{"formula": "ScNiF6", "sg": "R-3", "case": "at a pressure of 1.5 GPa", "xc": "r²SCAN+rVV10", "largest spin moment on one atom [μB]": 2.251}
{"formula": "MnPtBr6", "sg": "R-3", "xc": "DFT (LDA)", "largest spin moment on one atom [μB]": 4.122}
{"formula": "Rb2VCl3F", "sg": "Immm", "case": "+0.8% uniaxial strain along [001]", "xc": "DFT-HSE06", "remark": "not the ground state", "largest spin moment on one atom [μB]": 2.436, "energy relative to the unstrained cell [meV/atom]": 0.206, "uniaxial stress, positive in tension [GPa]": 0.312}
{"formula": "KCoO2", "sg": "P4/nmm", "xc": "DFT (LDA)", "remark": "not the ground state", "largest spin moment on one atom [μB]": 2.831}
{"formula": "wolframite-type nickel(II) molybdate", "sg": "P2/c", "case": "+2% isotropic strain within the (010) plane", "xc": "DFT (LDA)", "remark": "not the ground state", "largest spin moment on one atom [μB]": 1.483, "measured": "unstrained NiMoO4 (C2/m): ordered moment = 1.62 μB (for Ni, 1.5 K, neutron powder diffraction)"}
{"formula": "Ba2IrZnO6", "sg": "Fm-3m", "xc": "MS-B86bl", "remark": "not the ground state", "largest spin moment on one atom [μB]": 1.489}
{"formula": "CuGeF6", "sg": "P-1", "xc": "r²SCAN+rVV10", "largest spin moment on one atom [μB]": 0.823}
{"formula": "TlFeB2O6", "sg": "R-3", "case": "in the InFeB2O6 lattice", "xc": "PBEsol+SOC", "largest spin moment on one atom [μB]": 4.017, "largest orbital moment on one atom, in size [μB]": 0.018}
{"formula": "NaMnSb", "sg": "P4/nmm", "case": "-1.5% uniaxial strain along [100]", "xc": "WC", "largest spin moment on one atom [μB]": 3.912, "measured": "unstrained NaMnSb (P4/nmm): ordered moment = 4.08 μB (for Mn, at 24 K, by neutron diffraction)"}
{"formula": "Cu2NiPbO4", "sg": "P2/m", "xc": "PBEsol+U", "remark": "not the ground state", "largest spin moment on one atom [μB]": 1.785}
{"formula": "Ru2NiPtO8", "sg": "Immm", "xc": "DFT-HSE06", "largest spin moment on one atom [μB]": 1.717}
{"formula": "LiCo2GaO4", "sg": "I-42m", "xc": "WC", "largest spin moment on one atom [μB]": 2.369}
{"formula": "NaCoF6", "sg": "R-3", "case": "on the lattice of NaIrF6", "xc": "DFT-PBEsol", "remark": "doubtful: two programs disagree under PBEsol", "largest spin moment on one atom [μB]": 1.322}
{"formula": "NaNiCl3", "sg": "R-3", "xc": "PBEsol+U+SOC", "largest spin moment on one atom [μB]": 1.688, "largest orbital moment on one atom, in size [μB]": 0.182}
{"formula": "gamma-dinickel orthosilicate", "case": "(111) biaxial strain, ε_∥ = +3%, ε_⊥ = 0", "xc": "TPSS", "largest spin moment on one atom [μB]": 1.617, "measured": "Ni2SiO4 (Pnma): ordered moment = 2.08 μB (for Ni, the larger of two sites' moments, at 2 K, by neutron diffraction, on a powder)"}
{"formula": "Mn2SnSe4", "sg": "Cmmm", "case": "in the Mn2SnS4 lattice", "xc": "DFT-HSE06", "largest spin moment on one atom [μB]": 4.439}
{"formula": "vanadium(IV) oxide(R)", "case": "at a pressure of 4.5 GPa", "xc": "DFT-HSE06", "largest spin moment on one atom [μB]": 0.886}
{"formula": "V3MoO6", "sg": "R3", "xc": "LDA+U", "remark": "doubtful", "largest spin moment on one atom [μB]": 2.307}
{"formula": "Ba2OsBiO6", "sg": "R-3", "case": "+1.5% uniaxial strain along [1-100]", "xc": "DFT-r2SCAN", "remark": "not the ground state", "largest spin moment on one atom [μB]": 1.628, "energy relative to the unstrained cell [meV/atom]": 0.960, "uniaxial stress, positive in tension [GPa]": 1.713}
{"formula": "MnAlF5", "sg": "Immm", "case": "+2.4% biaxial strain in the (100) plane", "xc": "DD-r²SCANH", "largest spin moment on one atom [μB]": 4.522, "measured": "unstrained MnAlF5 (phase not stated): ordered moment = 4.05 μB (for Mn, 1.2 K)"}
{"formula": "BaReF6", "sg": "R-3", "xc": "LDA+SOC", "largest spin moment on one atom [μB]": 2.273, "largest orbital moment on one atom, in size [μB]": 0.186}
{"formula": "NiRe2O8 (nickel(II) perrhenate)", "sg": "P-3m1", "case": "(0001) biaxial strain, ε_∥ = +3%, ε_⊥ = 0", "xc": "SCAN+rVV10", "largest spin moment on one atom [μB]": 1.727, "energy relative to the unstrained cell [meV/atom]": 10.00, "mean in-plane stress, positive in tension [GPa]": 3.796}
{"formula": "cubic spinel MgV2O4", "case": "+1% isotropic strain within the (001) plane", "xc": "DFT-HSE06", "remark": "not the ground state", "largest spin moment on one atom [μB]": 1.865, "measured": "MgV2O4 (Fd-3m): ordered moment = 0.47 μB (for V, the component along c, at a low temperature, by neutron diffraction, on a single crystal)"}
{"formula": "CsRb3Cu2O4", "sg": "Amm2", "xc": "DFT-HSE06", "largest spin moment on one atom [μB]": 0.488}